1. TaTi [P4/nmm], m/n superlattice, m = 4, n = 4: r²SCAN theoretical band gap 0.00 eV
2. nickel monosilicide [Pmmn]: MVS density of electronic states g(E) within roughly 0.4 eV on either side of the Fermi level 0.261 states/eV per atom
3. NbAl [P4/mmm]: r²SCAN density 5.951 g/cm3, mean nearest-neighbour distance 2.827 Å, unit-cell parameter a 2.827 Å, c lattice constant 4.186 Å, mean interatomic distance between niobium and its 12 nearest neighbouring atoms 2.872 Å
4. TiSi2-type titanium digermanide: r²SCAN density of electronic states g(E) within roughly 0.4 eV on either side of the Fermi level 0.350 states/eV per atom
5. ordered Cr2FeAl0.5Ga0.5 [Pmmm], m/n superlattice, m = 1, n = 1: SevenNet-0 (machine-learned potential) formation enthalpy -0.15 eV/atom
6. Nb2B3 [Cmcm]: r²SCAN formation enthalpy -0.82 eV/atom
7. CaCuBi [F-43m]: PET-OMAD-S (machine-learned potential) arithmetic mean of the Voigt and Reuss shear moduli 34.67 GPa, Hill Young's modulus EH 85.24 GPa, second-order elastic constant C11 104.1 GPa, second-order elastic constant C12 26.71 GPa, second-order elastic constant C44 32.21 GPa, VRH Poisson's ratio 0.229
8. Cu3Li [Pm-3m]: r²SCAN formation enthalpy -0.01 eV/atom
9. Lu6Al2CO [P4/mmm], m/n superlattice, m = 1, n = 1: GGA-PBEsol compression modulus 96 GPa
10. HfBiSb [P4/nmm], 1 + 1 superlattice: GGA-PBEsol density of electronic states g(E) within roughly 0.4 eV on either side of the Fermi level 0.342 states/eV per atom, arithmetic mean of the Voigt and Reuss shear moduli 32.47 GPa, Hill Young's modulus EH 86.61 GPa, second-order elastic constant C11 122.0 GPa, second-order elastic constant C13 48.98 GPa, second-order elastic constant C33 156.1 GPa
11. Pt2Al3 [P-3m1]: rev-vdW-DF2 (remark: doubtful: it includes the strain energy of another functional's geometry) formation enthalpy -0.99 eV/atom [measured: formation enthalpy -475 kJ/mol (quoted from the de Boer and Pretorius compilations)]
12. CaAu3Ga [I4mm]: vdW-DF-cx density of electronic states g(E) within roughly 0.4 eV on either side of the Fermi level 0.389 states/eV per atom
13. CoPdMnNi [R-3m], 4 + 4 superlattice: GGA-PBEsol magnetic moment 0.79 μB per atom
14. Hf2WAl2Ga [C2/m]: GGA-PBEsol density of electronic states g(E) within roughly 0.4 eV on either side of the Fermi level 0.602 states/eV per atom
15. Lu2BiO2 [I4/mmm]: GGA-PBEsol k at 589 nm 0.252, refractive index at 193 nm 1.349, k at 193 nm 1.510
16. B1 zirconium nitride: vdW-DF3-opt2 VRH Poisson's ratio 0.254, longitudinal sound velocity vl (polycrystalline) 7.988 km s⁻¹, transverse elastic wave velocity in the polycrystal 4.588 km s⁻¹, θD from the mean sound velocity 663.1 K [measured: Poisson's ratio 0.26, Debye temperature 515 K (B1, calorimetric, computed per mole of metal atoms, not per mole of all atoms, low-temperature specific heat)]